Computed values

1. ordered K<sub>0.5</sub>Na<sub>1.5</sub>PtH<sub>2</sub> (P-4m2, No. 115): PBEsol (remark: without LO-TO splitting) maximum zone-center phonon frequency (no LO-TO splitting) 2016 1/cm
2. M-yttrium orthotantalate, at 3 GPa: MACE-MPA-0 (machine-learned potential) (remark: without LO-TO splitting) maximum zone-center phonon frequency (no LO-TO splitting) 790 1/cm; vs measured: YTaO4 (C2/c) at ambient pressure: highest zone-centre phonon = 825 cm⁻¹ (powder, Raman at room temperature)
3. ordered In<sub>0.6</sub>Al<sub>0.4</sub>P<sub>0.4</sub>As<sub>0.6</sub> (R3m, No. 160): MACE-MPA-0 (machine-learned potential) (remark: without LO-TO splitting) maximum zone-center phonon frequency (no LO-TO splitting) 355 1/cm
4. GaAlBSb<sub>3</sub> (C222<sub>1</sub>, No. 20): r2SCAN (remark: without LO-TO splitting) maximum zone-center phonon frequency (no LO-TO splitting) 523 1/cm
5. TiNbCu (P4/nmm, No. 129): PET-OMat-S (machine-learned potential) (remark: without LO-TO splitting) maximum zone-center phonon frequency (no LO-TO splitting) 255 1/cm
6. CdGa<sub>4</sub>Bi<sub>4</sub>S (R3m, No. 160): PBEsol (remark: without LO-TO splitting) maximum zone-center phonon frequency (no LO-TO splitting) 303 1/cm
7. aluminium nitride: r2SCAN (remark: without LO-TO splitting) maximum zone-center phonon frequency (no LO-TO splitting) 740 1/cm; vs measured: AlN (F-43m): highest zone-centre phonon = 646 cm⁻¹ (film, infrared spectroscopic ellipsometry)
8. AlHfZn<sub>4</sub> (P6/mmm, No. 191): PBEsol (remark: without LO-TO splitting) maximum zone-center phonon frequency (no LO-TO splitting) 289 1/cm
9. zinc-blende HgSe (F-43m), -1.5% uniaxial strain along [111]: N12 (remark: without LO-TO splitting) maximum zone-center phonon frequency (no LO-TO splitting) 120 1/cm; vs measured: unstrained HgSe (F-43m): highest zone-centre phonon = 132 cm⁻¹ (far-infrared reflectivity)
10. BaSr<sub>2</sub>ZnSi<sub>2</sub>O<sub>8</sub> (P-3m1, No. 164): PBEsol (remark: without LO-TO splitting) maximum zone-center phonon frequency (no LO-TO splitting) 992 1/cm
11. ordered Cd<sub>0.8</sub>Zn<sub>0.2</sub>S (I-4m2, No. 119): LDA (remark: without LO-TO splitting) maximum zone-center phonon frequency (no LO-TO splitting) 321 1/cm
12. Hf3TiCN3 (P4mm): PET-OMAD-S (machine-learned potential) (remark: without LO-TO splitting) maximum zone-center phonon frequency (no LO-TO splitting) 639 1/cm